formula; symmetry; case; method; average volume per atom [Å³/atom]; lab value
IrRuO₄; No. 113; 2 + 2 superlattice; LDA; 10.2; -
Ir₅GaAl₄; No. 123; -; r2SCAN; 13.5; -
Y₃PdIn₂Al₃; No. 189; -; SCAN; 21.6; -
LaRhSiN; P4/nmm; -; HISS; 16.1; -
2H-BaNiO₃; -; +3% biaxial strain in the (0001) plane; PET-OMAD-S (machine-learned potential); 13.7; unstrained BaNiO3 (P63/mmc): volume = 13.20 Å³/atom (diffraction)
Cu₂Al₂Se₃Te; No. 5; -; PET-MAD-S 1.6 (machine-learned potential); 23.0; -
Y₄Rh₃Pd; No. 123; -; r2SCAN; 20.3; -
HfCr₂SiC₄; No. 156; -; HSE12; 11.3; -